Task: estimate the LDA result for tetragonal InGaPAs [P-4m2, No. 115] (ε<sub>biax</sub> = -0.75% in the (001) plane).
Answer: electron effective mass 0.03 m₀

Q: What does GGA-PBE give for β-PbO<sub>2</sub> [P4<sub>2</sub>/mnm, No. 136] (-2% uniaxial strain parallel to [001])?
A: The volume is 14.8 Å³/atom.
As measured, unstrained PbO2 (P42/mnm) has a volume of 13.88 Å³/atom (diffraction).

Task: estimate the GGA-PBEsol result for monoclinic Pb<sub>5</sub>Zr<sub>3</sub>Ti<sub>2</sub>O<sub>15</sub> [Cm, No. 8].
Answer: a 17.23 angstrom, unit-cell parameter b 5.741 angstrom, lattice constant c 7.149 angstrom, crystallographic density D<sub>x</sub> 8.027 g cm⁻³, average distance from each atom to its closest neighbor 2.053 angstrom and conventional unit-cell parameter β 105.8 deg

Task: estimate the GGA-PBE result for rhombohedral MgZnO<sub>2</sub> [R3m, No. 160] (ε<sub>biax</sub> = +2% in the (0001) plane).
Answer: calculated lowest direct bandgap 1.573 eV
In the lab, MgZnO2 (alloy, P63mc) shows a band gap of 4.5 eV (film).

Task: estimate the GFN1-xTB (tight binding) result for hexagonal Ge<sub>3</sub>Si [P6<sub>3</sub>mc, No. 186].
Answer: frequency of the lowest Γ-point optical mode (negative values denote imaginary frequencies) 43.74 cm-1

Task: estimate the GGA-PBE result for HfVSi [F-43m].
Answer: DOS near E<sub>F</sub> (about ±0.2 eV) 1.202 states/eV per atom, mean carrier speed at the Fermi energy 2.924 10⁵ m/s, degree of spin polarisation around E<sub>F</sub> 15.67 %, largest atomic spin magnetic moment 2.335 μB, direction-averaged ω<sub>p</sub> 4.276 eV and direction-averaged ρλ 9.319 10⁻¹⁶ Ω m²

Task: estimate the RPBE result for monoclinic KCrO<sub>2</sub> [C2/m, No. 12].
Answer: largest atomic spin magnetic moment 2.665 μB

Task: estimate the r²SCAN result for orthorhombic HfTaN [Pmn2<sub>1</sub>, No. 31] (Pmn21 site ordering, fraction of unlike pairs = 50%).
Answer: calculated bandgap energy 0.00 eV

Task: estimate the PET-OMat-S (machine-learned potential) result for InGaAl2Sb4 [Pm].
Answer: formation enthalpy -0.12 eV per atom

Q: What does SevenNet-l3i5 (machine-learned potential) give for tetragonal Ba<sub>2</sub>TiTaO<sub>6</sub> [P4/mmm, No. 123] (remark: without LO-TO splitting)?
A: The highest phonon wavenumber at q = 0 (without LO–TO splitting) is 552 cm-1.

Q: What does MACE-MPA-0 (machine-learned potential) give for monoclinic TaMo<sub>5</sub>N<sub>6</sub> [C2/m, No. 12]?
A: The formation enthalpy is -0.48 eV per atom.

Q: What does GGA-PBEsol give for ilmenite-type MgSnO<sub>3</sub> [R-3, No. 148]?
A: The calculated bandgap energy is 2.51 eV.
When MgSnO3 (phase not stated) is measured, the optical gap is 3.38 eV (film, direct allowed, spray-deposited from 1:1 Mg:Sn solution, annealed at 500 C, Tauc plot).

Task: estimate the GGA-PBEsol result for cubic Ti<sub>6</sub>Ni<sub>7</sub>Ga<sub>16</sub> [Fm-3m, No. 225] (P = 3 GPa).
Answer: DOS near E<sub>F</sub> (about ±0.4 eV) 0.431 states/eV per atom

Q: What does r²SCAN give for rhombohedral YSc<sub>2</sub>Al<sub>2</sub>N<sub>5</sub> [R3m, No. 160] (ε<sub>biax</sub> = +0.75% in the (10-10) plane)?
A: The calculated bandgap energy is 0.63 eV.

Q: What does SCAN give for paraelectric SrBi<sub>2</sub>Ta<sub>2</sub>O<sub>9</sub> [I4/mmm, No. 139] (ε<sub>biax</sub> = -1% in the (001) plane)?
A: The calculated lowest direct bandgap is 2.993 eV.
Measurements on unstrained SrBi2Ta2O9 (Cmc21) find a band gap of 3.94 eV (photoconductivity).

Task: estimate the GGA-PBE result for tetragonal Hf1 Nb1 O6 Pb2 [#123] ((100)-plane biaxial strain: +2.25%) (remark: doubtful).
Answer: DOS near E<sub>F</sub> (about ±0.2 eV) 0.354 states/eV per atom

Task: estimate the HSE06@PBE result for tetragonal LaYAl<sub>2</sub>O<sub>6</sub> [I-42m, No. 121] (ε<sub>biax</sub> = +2.4% in the (001) plane).
Answer: calculated lowest direct bandgap 5.653 eV

Q: What does PET-MAD-S 1.6+D3(BJ) (machine-learned potential) give for trigonal HfZr<sub>2</sub>S<sub>3</sub>Se<sub>3</sub> [P3m1, No. 156]?
A: The frequency of the lowest Γ-point optical mode (negative values denote imaginary frequencies) is 19.94 cm-1.

Q: What does GGA-PBE give for tetragonal CaH<sub>2</sub> [P4<sub>2</sub>/mnm, No. 136] (P = 16 GPa)?
A: The volume is 11.4 Å³/atom.
As measured, CaH2 (Pnma) at ambient pressure has a volume of 11.98 Å³/atom (diffraction).

Q: What does GGA-PBEsol give for BaCaF4 [R-3m] (+0.75% biaxial strain in the (11-20) plane)?
A: The electron effective mass is 0.50 m₀.

Q: What does WC give for cubic Ba<sub>2</sub>ZnWO<sub>6</sub> [Fm-3m, No. 225] (-1.2% uniaxial strain parallel to [110])?
A: The E(ε) − E(0) is 1.208 meV/atom and the longitudinal stress in uniaxial tension (+) or compression (−) is -2.365 GPa.

Q: What does r²SCAN give for tetragonal CoNi<sub>2</sub>Al<sub>3</sub> [P4/mmm, No. 123]?
A: The calculated bandgap energy is 0.00 eV.

Task: estimate the PET-OMat-S (machine-learned potential) result for Ag2In [P63/mmc] (at 2.5 GPa).
Answer: volume 19.2 Å³/atom

Task: estimate the CHGNet 0.3.0 (machine-learned potential) result for otavite (CdCO3) [R-3c].
Answer: volume 12.1 Å³/atom
In the lab, it shows a volume of 11.39 Å³/atom (diffraction).

Task: estimate the GGA-PBEsol result for Ta3SnS6 [P63/mcm] (-1% biaxial strain in the (11-20) plane).
Answer: DOS near E<sub>F</sub> (about ±0.4 eV) 0.257 states/eV per atom, E(ε) − E(0) 2.200 meV/atom and ⟨σ<sub>∥</sub>⟩ (tension positive) -1.617 GPa

Task: estimate the GW (G0W0 from LDA) result for zinc-blende TiC [F-43m].
Answer: calculated bandgap energy 0.79 eV

Q: What does GFN1-xTB (tight binding) give for tetragonal SnSiGe<sub>2</sub> [P-4m2, No. 115] (under uniaxial strain of +3.6% in the [001] direction, other dimensions fixed)?
A: The frequency of the lowest Γ-point optical mode (negative values denote imaginary frequencies) is 37.43 cm-1.

Task: estimate the GGA-PBE result for orthorhombic WFeCo<sub>2</sub>P<sub>2</sub> [Pmc2<sub>1</sub>, No. 26] (ε<sub>biax</sub> = -4.5% in the (001) plane).
Answer: DOS near E<sub>F</sub> (about ±0.4 eV) 0.687 states/eV per atom, degree of spin polarisation around E<sub>F</sub> -11.34 %, largest atomic spin magnetic moment 1.984 μB and ⟨σ<sub>∥</sub>⟩ (tension positive) -18.74 GPa

Task: estimate the PBE+U result for Cd4Mn2O7 [Cmce].
Answer: volume 12.9 Å³/atom

Task: estimate the PET-MAD-S 1.6+D3(BJ) (machine-learned potential) result for trigonal Te (shear strain of +1.5% between the [1-100] and [11-20] directions) (remark: without LO-TO splitting).
Answer: highest phonon wavenumber at q = 0 (without LO–TO splitting) 136 cm-1
When unstrained Te (crystalline tellurium (helical chains), P3121) is measured, the highest zone-centre phonon is 144 cm⁻¹ (Raman spectroscopy).

Task: estimate the SCAN result for monoclinic TaVS<sub>5</sub> [Pm, No. 6] (P = 1 GPa).
Answer: DOS near E<sub>F</sub> (about ±0.2 eV) 0.434 states/eV per atom

Task: estimate the LDA result for monoclinic Sc<sub>2</sub>InBiO<sub>6</sub> [Cm, No. 8].
Answer: electron effective mass 1.27 m₀